DFT results

Sn2HgZnS4 (R3m)
functional: hybrid DFT (HSE06)
computed bandgap: 0.99 eV

ScInO3 (P63/mmc)
functional: hybrid DFT (HSE06)
computed bandgap: 3.94 eV

chlorine (C2/m)
functional: HSE06+D3
average volume per atom: 32.6 Å³/atom
experimental value: Cl (Cmce): volume 28.35 Å³/atom (100 K, diffraction)

CdScPS (R3m)
functional: PET-OMAD-S (machine-learned potential)
average volume per atom: 24.9 Å³/atom

Cr4Al11 (P-1), at 12 GPa
functional: rSCAN
remark: doubtful: the cells may differ in a second way, such as a distortion that only some of them made, so their differences needn't come from the stated change
total magnetic moment per atom: 0.07 μ_B/atom

copper zinc silicon selenide (Pmn21), (010)-plane biaxial strain: +1%
functional: r2SCANh
computed min. direct gap: 1.536 eV
experimental value: unstrained Cu2ZnSiSe4 (wurtz-stannite, Pmn21): smallest direct gap 2.35 eV (300 K)

Ga3Al2N3As2 (Cm)
functional: hybrid DFT (HSE06)
computed bandgap: 0.20 eV

PuGa (I4/mmm)
functional: v2-sregTM
mean density of states in a window of roughly ±0.2 eV centred on E_F: 1.645 states/eV per atom
spin polarization ratio near the Fermi energy: 76.64 %
largest local spin magnetic moment μ_spin: 5.285 μ_B

ZnGa2S2TeSe (P1), under uniaxial strain of +1.6% in the [001] direction
functional: DFT (PBEsol)
lowest photon energy hν with α ≥ 10 μm⁻¹: 2.293 eV
power reflection coefficient at 589 nm: 31.00 %
refractive index at a wavelength of 589 nm: 3.495
589 nm extinction coefficient: 0.237
refractive index at a wavelength of 193 nm: 1.816
193 nm extinction coefficient: 2.251

NiO2F (C2221)
functional: hybrid DFT (HSE06)
E_form: -0.64 eV atom⁻¹

Re3Pt12Cu (P4/mmm)
functional: DFT (r2SCAN)
E_form: 0.03 eV atom⁻¹

NiGe3S2Te2 (R-3m)
functional: DFT (r2SCAN)
E_form: 0.02 eV atom⁻¹

Li2LaRuO6 (Fm-3m)
functional: DFT (PBEsol)
mean density of states in a window of roughly ±0.2 eV centred on E_F: 0.376 states/eV per atom

TiNi5 (Cmmm)
functional: SevenNet-l3i5 (machine-learned potential)
remark: without LO-TO splitting
top zone-centre optical mode: 272 cm⁻¹

Cu2ZrS3 (P21/m)
functional: r2SCAN+D3(BJ)
E_form: -1.00 eV atom⁻¹

Zr4AgC2Bi (P-6m2)
functional: MACE-MPA-0 (machine-learned potential)
bulk elastic modulus: 118 GPa